DFT results

The (102) surface plane of defect chalcopyrite HgGa₂S₄ (space group I4̄, No. 82) was studied in DFT (r2SCAN), where its surface energy σ equals 0.52 J/m².

Interstitial H in Ti₄VN₅ (titanium vanadium nitride) (space group I4/m, No. 87) was studied in DFT (r2SCAN), where its binding energy of a single interstitial H atom equals -2.25 eV, its relaxation volume of one H interstitial equals 4.3 Å^3 and its change in total magnetization of the cell upon insertion of one H atom equals 0.07 Bohr magnetons.

CaMnAlO4 (space group Pnma) was studied in r2SCAN+U, where its magnetic moment equals 0.00 μB/atom.

Ni₅Sb₄O₁₅ (space group P3c1, No. 158) was studied in hybrid DFT (HSE06) (remark: the magnetic order is undecided), where its maximum local moment m_max equals 1.72 Bohr magnetons, its magnetization equals 0.00 T and its energy of the lowest non-ferromagnetic order relative to the ferromagnetic state equals -9 meV per magnetic atom.

Experiment gives Na2MoO4 (II) a formation enthalpy of -368 kcal/mol, or -2.28 eV/atom. Na₂MoO₄ (sodium molybdenum oxide) (space group R3̄, No. 148) was studied in DFT (r2SCAN), where its E_f equals -2.19 eV per atom.

Within r2SCAN+rVV10, Nb6Hg2Zn (space group I4/mmm) is found to have a magnetic moment of 0.00 μB/atom.

Within DFT (r2SCAN), Y₂HgS₄ (yttrium mercury sulfide) (space group Fd3̄m, No. 227) is found to have an E_f of -1.77 eV per atom.

The (001) surface plane of Ga₅IrSi₃O₁₅ (space group P2₁/m, No. 11) was studied in DFT (r2SCAN), where its surface energy σ equals 0.62 J/m².

Within r2SCAN+rVV10, without spin-orbit coupling, over all directions, Be3TeSe2 (space group Cmc21) is found to have an effective mass of electrons of 0.39 m₀.

Within DFT (PBEsol), the (011̄8) surface plane of SrScHf₂N₄ (strontium scandium hafnium nitride) (space group R3̄m, No. 166) is found to have a WF of 2.03 eV.

Within a search for surface states (r2SCAN), Mg₁₁ZnP₄N₄ (space group P1, No. 1) (remark: may differ on a face or cut of like energy) is found to have a calculated portion of the bandgap spanned by surface states of 0.26 eV, a calculated extension of filled surface states into the gap from the valence band edge of 0.00 eV and a calculated in-gap extent of unoccupied surface states below the bulk CBM of 0.26 eV.

The (001) surface plane of Ga(NH₂)F₂ (space group Pnma, No. 62) (against: InP) was studied in r2SCAN+rVV10, where its IE (semilocal DFT) equals 8.55 eV and its EA (semi-local DFT) equals 3.25 eV.

Within DFT (r2SCAN), Nb₄Al₄Si₄C₁₁ (space group P3m1, No. 156) is found to have a mass per unit volume of 4.76 g/cm^3, an energy relative to the most stable decomposition products of 55 meV atom⁻¹, a cohesive energy (E_coh) of 6.54 eV per atom and an electronic DOS g(EF) of 0.12 per eV per atom.

Within r2SCAN+rVV10, Sr10V6O25 (space group P-6) is found to have an E_f of -3.15 eV per atom.

Within DFT (r2SCAN), SrLaIrH6Te (space group P2/m) is found to have a mean atomic volume of 14.8 Å³ per atom.

Y₃ZrN₄ (yttrium zirconium nitride) (space group Pm3̄m, No. 221) was studied in DFT (r2SCAN), where its magnetic moment equals 0.00 μB/atom.

Within DFT (r2SCAN), the (311) surface plane of HfPdGe (hafnium palladium germanide) (space group F4̄3m, No. 216) (remark: may be polar) is found to have a surface energy σ of 2.03 J/m².

Within hybrid DFT (HSE06), (S12)(CO2) (space group R-3m) is found to have a calculated smallest direct gap of 3.50 eV.

Within hybrid DFT (HSE06), cubic double perovskite Sr₂AlNbO₆ is found to have a calculated band gap of 4.52 eV.

Within r2SCAN+rVV10, Cs₂TaVN₄ (cesium tantalum vanadium nitride) (space group I4̄, No. 82) is found to have an E_f of -1.09 eV per atom.

MgSc2ZrO6 (space group Ibca) was studied in DFT (r2SCAN), where its mass per unit volume equals 4.21 g/cm^3 and its cohesive energy (E_coh) equals 6.86 eV per atom.

The (210) surface plane of A15 Mo₃Pt (space group Pm3̄n, No. 223) was studied in DFT (r2SCAN), where its surface energy σ equals 2.88 J/m².

AuBe5-type ZrNi5 (space group F-43m) (double counting: fixed, kelvin: 600, wavelength: 633) was studied in r2SCAN+DMFT at 600 K with a fixed double counting, paramagnetic, from the conductivity under 0.5 eV, where its plasma energy from the DMFT conductivity integrated up to 0.5 eV equals 4.27 eV.

Ni₁₆Be₈Si₈H (space group I4mm, No. 107) (no spin) was studied in DFT (r2SCAN), where its E_f equals -0.46 eV per atom.

orthorhombic perovskite ScCrO₃ (ion: O, by: vacancy, directions: 1) was studied in a search for hops corrected in HSE06 (with a learned potential, which alone relaxed some or all structures) (remark: here with no correction for the supercell's size), where its O vacancy migration barrier along the lowest-energy path (HSE06) equals 0.87 eV.

Within DFT (r2SCAN), the (101) surface plane of SrCa₅Cd₂O₈ (strontium calcium cadmium oxide) (space group Cmmm, No. 65) is found to have an E_vac − E_VBM of 4.05 eV.

Within an optimally tuned hybrid (PBE-based), Mg₂Al₂Si₆C₇O₃ (space group P3̄m1, No. 164) is found to have a calculated direct–fundamental bandgap difference (optimally tuned hybrid functional) of 1.24 eV, a tuned short-range Fock exchange fraction α of 21.8 % and a spread of the Wannier function used for tuning of 2.04 Å².

ReOsSi₂P (space group Pbcn, No. 60) was studied in DFT (r2SCAN), where its mass per unit volume equals 11.02 g/cm^3, its energy relative to the most stable decomposition products equals 81 meV atom⁻¹ and its cohesive energy (E_coh) equals 6.06 eV per atom.

Pb₇MoS₂₄ (lead molybdenum sulfide) (space group Pm, No. 6) was studied in r2SCAN+rVV10, where its mean atomic volume equals 24.9 Å³ per atom.

Within r2SCAN+rVV10, a neutral vacant Ag site in Rb₂AgVTe₂Se₂ (space group Fdd2, No. 43) (Ag-rich) is found to have a ΔEf of 0.88 eV.

Measurements on PbS (Fm-3m) find a volume of 25.91 Å³/atom (150 K, diffraction). Within r2SCAN+rVV10, PbS (lead sulfide) (space group P2₁/c, No. 14) is found to have a mean atomic volume of 26.6 Å³ per atom.

Within DFT (r2SCAN), ReIrAl₃ intermetallic (space group I4₁/amd, No. 141) is found to have a magnetic moment of 0.00 μB/atom.